When MgCd2S3 in P3m1 is calculated with DFT (r2SCAN), the theoretical band gap is 1.98 eV.

When ordered AgCl₀.₇₅Br₀.₂₅ in Pm3̄m is calculated with hybrid DFT (HSE06), the theoretical band gap is 2.09 eV.

We ran hybrid DFT (HSE06) on MgZrNi₄ in F4̄3m and found that its theoretical band gap is 0.00 eV.

We ran N12-SX on Ru₂AlSi in Fm3̄m and found that its theoretical band gap is 0.00 eV.

When β-HgS is calculated with hybrid DFT (HSE06), the theoretical band gap is 0.35 eV. Experiment gives HgS (F-43m) an optical gap of 0.54 eV (film, absorption edge from transmission and reflection).

We ran hybrid DFT (HSE06) on KBa₂O₆I in Fm3̄m and found that its theoretical band gap is 5.09 eV.

We ran PBE0+SOC on Ga₂Al₅P₄Sb₃ in R3m and found that its theoretical band gap is 0.98 eV.

We ran hybrid DFT (HSE06) on Ba₂VO₄ in I4/mmm ((100) biaxial strain, ε∥ = +3%, ε⊥ = 0) and found that its theoretical band gap is 2.37 eV.